Calculated properties

With QSGW with the vertex, we obtain for Ge8Te7Se (R3m) a vertex-corrected QSGW band gap of 0.63 eV.
Calculations on Ba3Nb4O12 (Im-3m) with r2SCAN meta-GGA yield a modulus of rigidity (G) of 115 GPa and an E-modulus of 287 GPa.
Experiment gives ZnSiP2 (I-42d) a density of 3.39 g/cm³ (X-ray). Calculations on chalcopyrite ZnSiP2 (I-42d) with r2SCAN meta-GGA yield a mass density of 3.41 g/cc, an energy relative to competing phases of -156 meV/atom and an E_coh of 3.63 eV/atom.
With r²SCAN+rVV10, we obtain for VSe2Br2 (P-1) a net spin moment of 0.0 μB/atom.
In the lab, Rb2Pt(CN)4 (Imma) shows a volume of 21.08 Å³/atom (diffraction). With r²SCAN+rVV10, we obtain for rubidium tetracyanoplatinate(II) (Imma) a cell volume per atom of 20 Å³ per atom.
With the study of adsorption in HSE06 (starting from r²SCAN+rVV10's structures), we obtain for the (10-1) surface of BiScSe3 (P21/m) a HSE06 adsorption energy of CO of -0.52 eV.
Calculations on Ba2TeBr2 (P-3m1) with a fit to the RPA's screening (on r²SCAN's bands) yield a range-separation parameter of the model dielectric function of 1.15 Å⁻¹.
In experiments on FeSi (P213), the bulk modulus is 168.9 GPa (ultrasonic interferometry with synchrotron X-rays). With r2SCAN meta-GGA, we obtain for epsilon-iron monosilicide (spin-paired calculation) an incompressibility of 244 GPa.
With r²SCAN+U+rVV10, we obtain for Cu5Cr2O10 (P-1) a formation enthalpy of -1.1 eV/atom.
With a learned potential, on slabs that it relaxed and DFT didn't, we obtain for Mg2ScO3 (Immm) a ⟨γ⟩_Wulff (MLIP-relaxed slabs, not DFT-relaxed) of 0.35 J/m², an area fraction of the dominant facet family in the Wulff shape (MLIP-relaxed slabs, no DFT relaxation) of 47 %, a flatness of the Wulff polyhedron based on surface slabs relaxed only with a machine-learned force field of 1.17, a Wulff shape elongation (MLIP-relaxed slabs, no DFT relaxation) of 1.17 and an equilibrium morphology sphericity (slabs optimised by ML potential, not by DFT) of 0.90.
With r2SCAN meta-GGA, we obtain for a neutral vacant N site (Va_N) in YHf2N3 (C2/m) (at the N-rich extreme) a formation energy of 4.1 eV.
Calculations on AgCuHgSiS4 (I-4) with r²SCAN+rVV10 yield an elongation of the equilibrium morphology of 1, a flatness of the equilibrium crystal habit of 1.143, a Wulff area fraction of the main facet family of 55 %, an area-averaged γ of the equilibrium crystal shape (ECS) of 0.55 J/m², a formation energy of a 5 nm nanoparticle of -0.360 eV/atom and an equilibrium crystal shape (ECS) sphericity Ψ of 0.94.
In experiments on LaScO3 (Pnma), the band gap is 6.0 eV (onset of optical conductivity). With HSE06 hybrid DFT, we obtain for orthorhombic perovskite lanthanum scandium oxide a theoretical energy gap of 5.9 eV.
With the study of doping limits (r²SCAN+rVV10, against HSE06's band edges), we obtain for orthorhombic MgB12C2 an E_CBM − E_pin for n-type doping of 0.53 eV and a p-type pinning level E_pin − E_VBM of -0.01 eV.
Calculations on YNiSn (Pnma) with r2SCAN meta-GGA yield a formation enthalpy of -0.7 eV/atom.
Calculations on Ni2TiIn (Fm-3m) with r2SCAN meta-GGA yield a modulus of rigidity (G) of 52 GPa and an E-modulus of 141 GPa.
Experimentally, Sb2Se3 (Pnma) has a smallest direct gap of 1.17 eV (orthorhombic, 298 K), a band gap of 1.2 eV (orthorhombic) and a density of 5.81 g/cm³ (300 K). With HSE06+D3, we obtain for Sb2Se3 (Pnma) a theoretical minimum direct energy gap of 1.36 eV, a theoretical band gap with SOC of 1.23 eV, a mass density of 6.22 g/cc and an energy relative to competing phases of -53 meV/atom.
With HSE06 hybrid DFT, we obtain for Ba8SnGe7O24 (P1) a theoretical band gap with SOC of 5.09 eV, a mass density of 5.04 g/cc and an energy relative to competing phases of 46 meV/atom.
With r2SCAN meta-GGA, we obtain for Ca2Ni3Si5 (Ibam) an incompressibility of 117 GPa.
Calculations on a neutral Pd vacancy in La3Pd2Al9 (Imm2) with r2SCAN meta-GGA yield a net magnetic moment of the vacancy supercell relative to the pristine supercell of 0.00 Bohr magnetons.
With HSEsol, we obtain for Cs16Ag7Nd8CuBr48 (Fm-3m) (remark: 4f moments left out) a net spin moment of 0.0 μB/atom.
With HSE06 hybrid DFT, we obtain for Na3Mg2SbS6 (C2/m) a theoretical energy gap of 2.0 eV.
Calculations on Ag8Cu8Zn8Sn7OsSe32 (I-4) with HSEsol yield a mass density of 5.93 g/cc and an energy relative to competing phases of 50 meV/atom.
Calculations on BaTi(PO4)2 (C2/m) with r2SCAN meta-GGA yield a mass density of 3.74 g/cc, an energy relative to competing phases of -33 meV/atom and an E_coh of 5.97 eV/atom.